Calculations on hexagonal LiBaBi (P63/mmc) with GGA-PBEsol yield a c13 of 19.16 GPa, a c33 of 39.31 GPa, a c44 of 25.99 GPa, a Poisson's ratio νH in the Hill approximation of 0.193, a longitudinal sound velocity vl (polycrystalline) of 3.152 km s⁻¹ and a shear sound speed (polycrystalline) of 1.944 km s⁻¹.

With TM, we obtain for cubic CsK2Sb a mean atomic volume of 39.0 Å^3/atom.

Calculations on trigonal InAl2N3 (P3m1) (+1% strain applied along the [0001] axis) with DD-PBE0 yield a calculated smallest direct gap of 2.327 eV.

With HSE, we obtain for monoclinic Pb5SnTe6 (C2/m) (under biaxial strain of +2.25% in the (100) plane) a calculated bandgap of 0.75 eV.

With GGA-PBEsol, we obtain for In3AlAs2Sb2 (Cmm2) (-0.5% uniaxial strain along [010]) a mean atomic volume of 29.8 Å^3/atom.

With GGA-PBEsol, we obtain for trigonal NiCu3Al2 (P-3m1) an electronic density of states near the Fermi level (within about 0.2 eV) of 0.518 states/eV per atom, a G_VRH of 55.69 GPa, an aggregate Young's modulus Y (VRH) of 147.8 GPa, a c11 of 209.3 GPa, a c12 of 113.8 GPa and a c13 of 88.52 GPa.

With BLYP, we obtain for orthorhombic Mn2N (Pnnm) a magnetic moment per atom of 1.40 μB per atom.

With r²SCAN+SOC, we obtain for CdHg3SeS2Te (Cm) a mean atomic volume of 28.7 Å^3/atom.

With r²SCAN, we obtain for orthorhombic Ba2Au2Zn (Immm) an electron-phonon coupling parameter of 0.392 and an electron mean free path at 300 K of 6.545 nm.

With HSE, we obtain for hexagonal LaNi3Cu2 (P6/mmm) (under biaxial strain of +2.4% in the (0001) plane) a mean atomic volume of 15.1 Å^3/atom.

With HSE, we obtain for tetragonal CaAgCu (P4/nmm) an electronic density of states near the Fermi level (within about 0.2 eV) of 0.309 states/eV per atom.

Calculations on triclinic Ag2AlBTeSe3 (P1) with HSE yield a calculated bandgap of 2.10 eV.

Calculations on NaHF2 (R-3m) with r²SCAN+D4 yield an εs of 5.1.

With HSE, we obtain for hexagonal Na3Ca3P2Sb (P-62m) (in the Na3Sr3P2Sb lattice) a calculated smallest direct gap of 1.084 eV.

With BKS (force field), we obtain for β-cristobalite SiO2 (I-42d) (-1% strain applied along the [110] axis) a mean atomic volume of 16.7 Å^3/atom. Experimentally, unstrained SiO2 (P3121) has a volume of 12.58 Å³/atom (diffraction).

Calculations on orthorhombic W3NbC2N2 (Pmm2) with HSE (remark: doubtful: it includes the strain energy of another functional's geometry) yield a formation enthalpy of -0.36 eV/atom.